Calculated properties

Q: What does GGA-PBE give for beta-manganese monoboride?
A: The V/N is 8.3 Å3/atom.
In the lab, it shows a volume of 8.59 Å³/atom (300 K, diffraction).

Task: estimate the vdW-DF-cx result for wurtzite zinc sulfide (space group P6_3mc).
Answer: stiffness matrix element C33 145 GPa, stiffness matrix element C44 26.9 GPa and stiffness matrix element C66 31.5 GPa
As measured, it has a C33 of 140 GPa (single crystal, ultrasonic), a C44 of 29 GPa (single crystal, ultrasonic) and a C66 of 32.4 GPa.